DFT results

| Formula | Symmetry | Functional | Result | experiment |
|---|---|---|---|---|
| PtMnSb | F-43m | DFT (PBE) | elastic modulus C$_{12}$ 97.04 GPa; elastic modulus C$_{44}$ 37.41 GPa; highest spin magnetic moment among all atomic sites 3.873 μ_B; ν (Hill average) 0.379; isotropic aggregate V$_P$ 3.821 km/s; S-wave velocity of the polycrystalline material 1.688 km/s | ordered moment 4.02 μB (half-Heusler, for Mn, spin moment only, XMCD sum rules) |
| nickel (Ni) | - | DFT (PBEsol) | elastic modulus C$_{12}$ 183.7 GPa; elastic modulus C$_{44}$ 152.3 GPa; highest spin magnetic moment among all atomic sites 0.708 μ_B; directionally averaged bare plasma frequency 7.409 eV; ρ$_{0λ}$ averaged over transport directions 3.874 10⁻¹⁶ Ω m²; ν (Hill average) 0.292 | C12 150 GPa (rounded values), C44 124.7 GPa (single crystal, 293 K, adiabatic), ordered moment 0.6 μB (fcc, for Ni, 0 K, neutron diffraction), plasma energy 4.9 eV, Poisson's ratio 0.3 (fcc); Ni (Fm-3m): product of resistivity and mean free path 18.3 10⁻¹⁶ Ω m² (film, 295 K, by Fuchs' model, Fuchs-Sondheimer fit of resistivity against thickness) |
| full-Heusler GaZrCo$_2$ | - | DFT (PBEsol) | elastic modulus C$_{12}$ 143.5 GPa; elastic modulus C$_{44}$ 91.01 GPa; highest spin magnetic moment among all atomic sites 0.560 μ_B; ν (Hill average) 0.316; isotropic aggregate V$_P$ 5.744 km/s; S-wave velocity of the polycrystalline material 2.979 km/s | - |
| Co2CrSi | Fm-3m | DFT (PBE) | elastic modulus C$_{12}$ 192.2 GPa; elastic modulus C$_{44}$ 147.1 GPa; highest spin magnetic moment among all atomic sites 1.935 μ_B; ν (Hill average) 0.314; isotropic aggregate V$_P$ 6.937 km/s; S-wave velocity of the polycrystalline material 3.612 km/s | - |